Computed values

At the r²SCAN level, MnLiP (P4/nmm, tetragonal) shows a maximum magnetic moment on an individual atom of 3.83 Bohr magnetons, a magnetic polarization J of 0.00 T and an energy by which FM order is favored over the best competing order of -526 meV per magnetic atom.

According to r²SCAN, CaN2 (Pa-3) has a maximum magnetic moment on an individual atom of 0.35 Bohr magnetons, a magnetic polarization J of 0.00 T and an energy by which FM order is favored over the best competing order of -29 meV per magnetic atom.

At the r²SCAN level, Tl2FeIF4 (P4/mmm) shows a maximum magnetic moment on an individual atom of 3.94 Bohr magnetons, a magnetic polarization J of 0.00 T and an energy by which FM order is favored over the best competing order of -138 meV per magnetic atom.

According to r²SCAN, Al2NiMn (P4/mmm, tetragonal) has a maximum magnetic moment on an individual atom of 3.00 Bohr magnetons, a magnetic polarization J of 0.65 T, an unsigned degree of spin polarisation at EF of 7 % and an energy by which FM order is favored over the best competing order of 12 meV per magnetic atom. In experiments on Ni0.5Mn0.5Al (alloy, Pm-3m), the saturation moment per atom is 0.385 μB (4 K, vibrating sample magnetometry).

At the r²SCAN level, TiCrN2 (R-3m, rhombohedral) shows a maximum magnetic moment on an individual atom of 2.23 Bohr magnetons, a magnetic polarization J of 0.65 T, an unsigned degree of spin polarisation at EF of 81 % and an energy by which FM order is favored over the best competing order of 132 meV per magnetic atom.

At the r2SCAN+rVV10 level, BiI3-type vanadium(III) bromide shows a maximum magnetic moment on an individual atom of 1.82 Bohr magnetons and a magnetic polarization J of 0.00 T.

At the r²SCAN level, BeCo3HfB (P-6m2, hexagonal) (remark: the magnetic order is undecided) shows a maximum magnetic moment on an individual atom of 0.57 Bohr magnetons, a magnetic polarization J of 0.06 T, an unsigned degree of spin polarisation at EF of 27 % and an energy by which FM order is favored over the best competing order of -2 meV per magnetic atom.

At the r²SCAN level, RuCe2N3H (Immm, orthorhombic) (remark: the magnetic order is undecided) shows a maximum magnetic moment on an individual atom of 0.12 Bohr magnetons, a magnetic polarization J of 0.05 T, an unsigned degree of spin polarisation at EF of 29 % and an energy by which FM order is favored over the best competing order of 0.0 meV per magnetic atom.

According to r2SCAN+rVV10, cesium chromium triiodide (C2/c, monoclinic) has a maximum magnetic moment on an individual atom of 3.67 Bohr magnetons, a magnetic polarization J of 0.00 T and an energy by which FM order is favored over the best competing order of -9 meV per magnetic atom. In experiments on CsCrI3 (β, Pbcn), the ordered moment is 3.16 μB (for Cr, 1.2 K, neutron diffraction).

At the r²SCAN level, AlMn2B4 (Immm, orthorhombic) shows a maximum magnetic moment on an individual atom of 2.35 Bohr magnetons, a magnetic polarization J of 0.00 T, an unsigned degree of spin polarisation at EF of 0.0 % and an energy by which FM order is favored over the best competing order of -33 meV per magnetic atom.

At the r²SCAN level, ZnAu2Ti (P4/mmm, tetragonal) shows a maximum magnetic moment on an individual atom of 1.21 Bohr magnetons, a magnetic polarization J of 0.00 T, an unsigned degree of spin polarisation at EF of 0.0 % and an energy by which FM order is favored over the best competing order of -111.6 meV per magnetic atom.

According to PBE, MoTi3 (Fm-3m, cubic) has a maximum magnetic moment on an individual atom of 0.84 Bohr magnetons, a magnetic polarization J of 0.36 T, an unsigned degree of spin polarisation at EF of 11 % and an energy by which FM order is favored over the best competing order of 8 meV per magnetic atom.